Calculated properties

According to PBEsol, ordered CoAsTe0.75Se0.25 [R3] (remark: doubtful) has a hole mass (harmonic mean over directions) of 0.335 m_e.

According to HSE03, AuCo3In5Sn3 [Cm] has a computed band gap of 0.00 eV.

At the vdW-DF2 level, Co2Cu3NiRu [Amm2] shows a computed band gap of 0.00 eV.

At the r²SCAN-L level, Ag2Br2CdI2 [P1] shows a volume of 35.0 Å³ per atom.

According to HSE06, Br4HK5 [R-3m] has a computed band gap of 4.19 eV.

According to SCAN, As3B4InP2 [Imm2] has a volume of 14.8 Å³ per atom.

According to PBEsol, ordered Ba0.5Sr0.5CuO4 [P1] (remark: doubtful) has a mean electron effective mass of 1.67 electron masses.

At the HSE06 level, MgPtPd2 [P4/mmm] shows a computed band gap of 0.00 eV.

According to r²SCAN+rVV10, C2N2Se2Sn [P-1] (at 2 GPa) has a mean electron effective mass of 1.29 electron masses.

At the PBEsol level, RuCoPtPd [Pmmm] (on the lattice of FeCoPtPd) shows a density of states within about 0.2 eV of the Fermi level of 1.531 states/eV per atom, a mean Fermi velocity of 3.113 10⁵ m/s, a spin polarisation near the Fermi level of -11.06 %, a largest spin moment on one atom of 1.385 μB, a magnetocrystalline anisotropy (positive for an easy axis) of -0.213 meV/atom and a magnetocrystalline anisotropy per volume (positive for an easy axis) of -2.619 MJ/m³.

At the PET-OMAD-S (machine-learned potential) level, MoNb [Pm-3m] (-3% axial strain along [110] at fixed cross-section) shows an energy relative to the unstrained cell of 13.45 meV/atom and a uniaxial stress, positive in tension of -9.110 GPa.

As measured, In2O7Si2 (C2/m) has a = 6.626, b = 8.604, c = 4.707 Å (single crystal, 300 K, single-crystal X-ray diffraction, on the paper's own axes) and a density of 5112 kg/m³, or 5.112 g/cm³. According to PBEsol, In2O7Si2 [C2/m] has a lattice constant a of 6.634 Å, a lattice constant b of 8.659 Å, a lattice constant c of 4.731 Å, a density of 4.982 g/cm³, a mean distance to the nearest neighbour of 1.724 Å and a β of the conventional cell of 102.6 °.

At the SCAN level, KLaO6Ta2 [Fm-3m] shows a volume of 12.9 Å³ per atom.

At the AM05 level, LaSb6Y5 [C2/m] shows a density of states within about 0.4 eV of the Fermi level of 0.173 states/eV per atom.

At the HSE06+D3(BJ) level, C18H15BrF3NO [P1] shows a computed band gap of 4.58 eV.

At the RPA@PBEsol level, Al3C2Hf2Ti [P3m1] (remark: doubtful: it includes the strain energy of another functional's geometry) shows a formation energy of -0.10 eV per atom.

At the MACE-MPA-0 (machine-learned potential) level, WC-type CMo (under uniaxial strain of +2% in the [1-100] direction) shows a volume of 10.4 Å³ per atom.

Experiment gives HfNi2 (Fd-3m) a volume of 13.72 Å³/atom (diffraction). At the PET-OMat-S (machine-learned potential) level, C15 HfNi2 [Fd-3m] shows a volume of 13.7 Å³ per atom.

At the MEAM (force field) level, Mn5Fe2Co3 [P4/mmm] (+1% biaxial strain in the (100) plane) shows an energy relative to the unstrained cell of 0.670 meV/atom and a mean in-plane stress, positive in tension of 0.972 GPa.

At the r2SCAN level, Ba3GeO5 [P-43m] shows a Poisson's ratio (Hill average) of 0.351, a longitudinal speed of sound in a polycrystal of 4.534 km/s, a transverse speed of sound in a polycrystal of 2.170 km/s and an elastic Debye temperature of 271.3 K.

According to HSE06, Cu5Hg [Amm2] has a computed band gap of 0.00 eV.

At the PBEsol level, Rb2NaFeBr6 [Fm-3m] (on the lattice of Cs2NaFeBr6) shows a net magnetic moment of 0.50 μB per atom.

According to HSE06, BiO4Sc [Cmmm] has a mean electron effective mass of 0.28 electron masses.

According to SOGGA, ZrAuF6 [Fm-3m] has a density of states within about 0.2 eV of the Fermi level of 0.718 states/eV per atom.